First-principles data

Crystal & Space group & System & experiment & Theory & Remark & Ionization potential [eV] \\
\hline
zinc-blende aluminum arsenide (110) & - & slab thickness = 10.1 Å & AlAs (F-43m): ionisation energy 6 eV & PBE+D3(BJ) & - & 5.30 \\
SnGe2SeTe2 & Cm & (010) surface, 8.3 Å film & - & DFT (LDA) & - & 4.81 \\
CuInSSe & P3m1 & (11-20) surface, 6.0 Å film & - & DFT-PBE & - & 5.03 \\
NaMoSO (11-20) & R3m & slab thickness = 6.1 Å & - & AM05 & - & 2.80 \\
BiSb$_{3}$Te$_{6}$ & Cm & sheet, 1 layer thick & - & DFT (LDA) & - & 5.25 \\
Sn$_{2}$SeS$_{3}$ & P-3m1 & sheet, thickness of 2 layers & - & r2SCAN+D3(BJ) & - & 6.77 \\
CaCdBr$_{4}$ & C2/m & sheet, thickness of 2 layers & - & r2SCAN+D3(BJ) & - & 7.74 \\
chalcopyrite AgInSe2 & I-42d & (110) surface, 12.9 Å film & - & DFT-PBEsol & - & 5.54 \\
MgSn$_{2}$O$_{3}$ (010) & P2$_{1}$/m & slab thickness = 6.0 Å & - & DFT-PBE & - & 4.48 \\
BiSbSe$_{3}$ & Cm & sheet, 1 layer thick & - & PBE+D3(BJ) & doubtful & 5.80 \\
lead bromide & Cmce & sheet, thickness of 2 layers & - & rev-vdW-DF2 & - & 7.06 \\
Sn$_{2}$Sb$_{2}$Te$_{5}$ (010) & Cm & slab thickness = 6.2 Å & - & DFT-PBEsol & - & 4.35 \\
In$_{2}$CS (11-20) & P3m1 & slab thickness = 7.6 Å & - & DFT-HSE06 & - & 5.27 \\
antimony selenide & Pnma & sheet, thickness of 2 layers & Sb2Se3 (orthorhombic, Pbnm setting, Pnma): ionisation energy 5.13 eV ((100) face, XPS valence band edge and secondary electron cut-off) & PBE+D4 & - & 4.96 \\
magnesium chloride & - & sheet & - & DFT-HSE06 & - & 9.20 \\
MoSeTe & Cm & sheet, thickness of 2 layers & - & HSE06@PBE & doubtful & 5.04 \\
CdZn4S4Te & R3m & (11-20) surface, 6.0 Å film & - & DFT-PBE & - & 5.68 \\
ilmenite cadmium metastannate (0001) & - & slab thickness = 5.0 Å & - & vdW-DF-cx & - & 6.05 \\
Ga$_{2}$AlAs$_{3}$ (010) & Imm2 & slab thickness = 18.3 Å & - & DFT (LDA) & - & 5.28 \\
α-germanium telluride (11-20) & R3m & slab thickness = 8.5 Å & - & DFT-PBEsol & - & 4.75 \\
barium hydride chloride & - & (100) film, film thickness ~9 Å & - & HSE06@PBE & - & 5.57 \\
W$_{2}$MoS$_{6}$ & Cm & sheet, thickness of 2 layers & - & r2SCAN+D3(BJ) & doubtful & 5.49 \\
YNbO4 & P2/c & (001) surface, 8.0 Å film & - & DFT-PBE & - & 7.18 \\
Ga$_{3}$PAsSb (010) & Cm & slab thickness = 4.1 Å & - & r2SCAN+D3(BJ) & - & 5.41 \\
lithium nitride (10-10) & P6/mmm & slab thickness = 12.5 Å & - & DFT-PBEsol & - & 2.83 \\
wurtzite aluminum phosphide (10-10) & P6$_{3}$mc & slab thickness = 6.6 Å & - & DFT (LDA) & - & 5.90 \\
Ge$_{4}$TeSe$_{3}$ & - & sheet & - & DFT-PBE & - & 4.39 \\
chalcopyrite AgInS2 & I-42d & (110) surface, 4.1 Å film & - & PBEsol+D3(BJ) & - & 6.14 \\
vacancy-ordered double perovskite rubidium hexachlorotitanate (111) & Fm-3m & slab thickness = 11.8 Å & - & DFT-PBEsol & - & 6.60 \\
γ-TaNO (100) & - & slab thickness = 6.2 Å & - & DFT-PBEsol & - & 7.41 \\
germanium arsenide & - & sheet & - & revPBE & - & 5.16 \\
lead(II) oxide & Pmn2$_{1}$ & sheet, thickness of 2 layers & - & DFT-PBE & - & 4.58 \\